Calculated properties

Calculations on a neutral S vacancy defect in HgZn2SSe2 (Cm, no. 8) (36-atom cell, from the pure elements) with vdW-DF (remark: doubtful: it includes the strain energy of another functional's geometry) yield an E_f of 2.10 eV.

Calculations on a TiW6(11-20) slab (R-3, no. 148) (5.9 Å film) with optB88-vdW (remark: doubtful: it includes the strain energy of another functional's geometry) yield an E_surf of 3.71 J/m².

With DD-r²SCANH, we obtain for GeO2 (Ima2, no. 46) a calculated maximum gap around the Fermi energy of 8.766 eV and a calculated ε(lowest unoccupied) − ε(highest occupied) of 8.766 eV. Experiment gives GeO2 (rutile, P42/mnm) a band gap of 4.68 eV (10 K, optical absorption).

Calculations on Ga4SiGeSe2 (I-4, no. 82) with r²SCAN+D3(BJ) yield a ΔE_mix vs. I-42d Ga2GeSe and I-42d Ga2SiSe of 0.201 meV per atom.

Calculations on Br on the S site (site 3 of 3) in La3TiAlS7 (P63, no. 173) (1 in 14) with r2SCAN meta-GGA yield an electronic DOS in a window of about ±0.4 eV centered on the Fermi energy of 0.099 states/eV per atom, a total magnetization of the cell of 5 μ_B and a maximum atom-resolved spin moment of 1.516 μ_B.

With PET-OMat-S (machine-learned potential), we obtain for a KNa2P(100) slab (Pmmn, no. 59) (9.8 Å film) an E_surf of 0.36 J/m².

With GGA-PBEsol, we obtain for a RhCoZnAl(110) slab (F-43m, no. 216) (8.2 Å film) an E_surf of 2.23 J/m².

With AM05, we obtain for Sb on the S site (next to 3 In and 1 Mg) in MgMnIn4S8 (R3m, no. 160) (1 in 16) (remark: not the ground state; doubtful: the moment doesn't fit the electron count, so bands are partly filled on this k-mesh) a total magnetization of the cell of 9.223 μ_B and a maximum atom-resolved spin moment of 4.309 μ_B.

With r2SCAN meta-GGA, we obtain for a SrCuGaN(100) slab (P4/nmm, no. 129) (3.7 Å film) (remark: doubtful) an electron work function of 2.35 eV.

Calculations on a (101) film of Fe3Pt2Pd (about 10 Å thick ({301} on the underlying tetragonal axes), with Mn for the outermost Pt) with GGA-PBEsol yield an electronic DOS in a window of about ±0.2 eV centered on the Fermi energy of 0.831 states/eV per atom, a spin polarization P close to the Fermi level of -53.38 % and a maximum atom-resolved spin moment of 3.663 μ_B.

With r2SCAN meta-GGA, we obtain for a (001)-cut slab of Ni3GeSi2 (about 8 Å thick ({101} on the underlying tetragonal axes), with Pd for the outermost Ni) an electron work function of 4.44 eV.

With GGA-PBEsol, we obtain for a SrTe3(100) slab (P-421m, no. 113) (3.9 Å film) a mean nearest-neighbour distance of 3.096 Å, a film thickness t from the outermost nuclear positions of 2.748 Å and a minimum interatomic distance of 3.033 Å.

With PBEsol+DMFT, we obtain for a (101)-cut slab of Ti3MoCo2 (about 9 Å thick ({310} on the underlying cubic axes), with Rh for the outermost Co) a largest persistent d-electron local moment in the paramagnet of 0.413 μ_B, a largest instantaneous d-shell magnetic moment of 1.779 μ_B and a m*/m_band of 1.324.

With r2SCAN meta-GGA, we obtain for Mg4Si4SeO11 (P1, no. 1) (middle pair) a pairwise interaction energy ΔE_int (positive = repulsive) of -4.095 eV.

Calculations on a neutral Ag vacancy defect in Ba2AgCu (R3m, no. 160) (28-atom cell) with r2SCAN meta-GGA yield a mean outward displacement of first-shell atoms from the defect site of 0.124 Å and a maximum host-atom displacement of 0.124 Å.

Calculations on HfMoSb (I4/mmm, no. 139) with PET-OMat-S (machine-learned potential) yield an isotropic shear modulus μ (Hill approximation) of 42.93 GPa, an E_Hill of 114.0 GPa, an elastic stiffness constant C11 of 185.5 GPa, an elastic stiffness constant C12 of 32.89 GPa, an elastic stiffness constant C13 of 84.53 GPa and an elastic stiffness constant C33 of 250.3 GPa.